YbTi2Al20 (Fd-3m): calculated and measured properties

### Volume
| source | value | notes |
|---|---|---|
| DFT-r2SCAN | 16.75 Å³/atom | calculated |
| experiment | 17.23 Å³/atom | 298 K, diffraction |